Simulation summary

compound	space group	case	experiment	theory	remark	result
half-Heusler titanium nickel stannide	-	-	bulk modulus = 124.9 GPa	r2SCAN+D3	-	bulk modulus 142 GPa
LaAu	Pnma	-	-	revTPSS	-	volume 27 Å³ per atom
ZnCr$_2$O$_4$ (zinc chromite)	#227	structure optimized with r2SCAN+U	-	G₀W₀@r2SCAN+U	-	calculated band gap 4.3 eV
FePS$_3$ (iron thiophosphate)	#12	-	ordered moment = 4.52 μB (monoclinic layered, single crystal, for Fe, 2 K, single-crystal neutron diffraction)	AM05	it relaxed far from the starting structure	spin moment of Fe 3.19 μB
HfRh	Pm-3m	-	-	vdW-DF-cx	-	spin moment of Rh 0.00 μB
malayaite (CaO$_5$SiSn)	-	-	volume = 12.17 Å³/atom (diffraction)	revPBE+D3	-	volume 12 Å³ per atom
Ba$_3$Er$_2$P$_4$S$_{16}$	#60	-	volume = 24.56 Å³/atom (293 K, diffraction)	r2SCANh	-	volume 25 Å³ per atom
Na2Ti2As2O	I4/mmm	-	-	AM05	-	volume 18 Å³ per atom
chalcopyrite cadmium silicon diarsenide	#122	-	electronic permittivity = 11.6 (in the basal plane)	RPBE	-	electronic permittivity 14.3
rhombohedral vanadium trioxide	-	-	cohesive energy = 6.21 eV per atom (heats of formation)	r2SCAN+rVV10	-	cohesive energy 6.39 eV per atom
spodumene (AlLiO$_6$Si$_2$)	-	-	shear modulus = 72 GPa (spodumene, single crystal, 298 K, isotropic average), Poisson's ratio = 0.26 (spodumene, isotropic Voigt-Reuss-Hill average from single-crystal elastic constants); AlLiO6Si2 (keatite type, P41212): Young's modulus = 118 GPa (ceramic)	optB88-vdW	-	isotropic shear modulus 79.2 GPa; isotropic Young's modulus 200 GPa; isotropic Poisson's ratio 0.262; elastic constant C11 216 GPa; elastic constant C12 91.5 GPa; elastic constant C13 103 GPa
c-boron nitride	-	-	band gap = 6.4 eV (zincblende, 300 K, indirect)	vdW-DF-cx	-	calculated band gap 4.4 eV
PrScO3	Pnma	on the r2SCAN structure	band gap = 4.74 eV	TASK	4f levels left out	calculated band gap 5.5 eV
ReB$_4$ (rhenium tetraboride)	#194	-	-	vdW-DF2	-	formation energy -0.1 eV per atom
γ-cuprous bromide	#216	-	bulk modulus = 39 GPa (zincblende)	r2SCAN, Reuss's bound at 300 K	-	bulk modulus 47 GPa
IrMnSn	#216	-	a = 6.182 Å (diffraction)	HSE06+D3	-	lattice constant a 6.096 Å
CsDyTe$_3$Zn	#63	-	a = 4.384, b = 16.709, c = 11.619 Å (153 K, diffraction, on the paper's own axes)	rev-vdW-DF2	-	lattice constant a 4.382 Å; lattice constant b 16.717 Å; lattice constant c 11.595 Å
CaGa$_2$O$_4$ (monocalcium gallate)	#33	-	CaGa2O4 (phase not stated): static permittivity = 10.6 (ceramic, microwave frequency, sintered at 1275 C)	r2SCAN+rVV10	-	static dielectric constant 12
L12 IrMn$_3$	-	-	ordered moment = 2.6 μB (L12 (AuCu3 type), for Mn)	SCAN	-	spin moment of Mn 3.64 μB
InKO$_6$Te$_2$	#62	geometry optimized with r2SCAN	-	G₀W₀@r2SCAN, plus r2SCAN's shift by spin-orbit coupling	-	calculated band gap 5.0 eV
NaClO$_3$ (sodium chlorate)	#198	-	-	PBEsol	-	calculated least direct gap 5.61 eV
hexagonal Mn$_5$Si$_3$	#193	-	-	optB88-vdW	in its own antiferromagnetic order	net magnetic moment 0.0 μB per atom
Cr$_2$N (chromium heminitride)	#162	-	a = 4.759 Å (hexagonal)	BEEF-vdW	-	lattice constant a 4.804 Å; lattice constant c 4.515 Å
chalcopyrite silver gallium ditelluride	-	-	a = 6.301, c = 11.96 Å (chalcopyrite, 298 K)	revTPSS	-	lattice constant a 6.345 Å; lattice constant c 12.109 Å